Formula	Symmetry	Method	Remark	Result	lab value
CdAg2GeO4	I-4	DFT (r2SCAN)	-	density 6.415 g/cm3; avg. NN distance r_NN 1.964 Å; cell length a 5.102 Å; c 9.243 Å; average of the 4 shortest interatomic distances from the O site 2.166 Å	-
CuV	P4/mmm	DFT (r2SCAN)	without LO-TO splitting	maximum zone-center phonon frequency (no LO-TO splitting) 288 cm⁻¹	-
SnCaAu2Se2Te2	C2	DFT (r2SCAN)	doubtful: the cells may differ in a second way, such as a distortion that only some of them made, so their differences needn't come from the stated change	computed smallest valence-to-conduction band gap at the same k-point 1.825 eV	-
ZrRb2Cl4Br2	I4/mmm	DFT (PBEsol)	-	computed E_gap 3.05 eV	ZrRb2Cl4Br2 (alloy, Fm-3m): optical gap = 3.78 eV (optical band gap)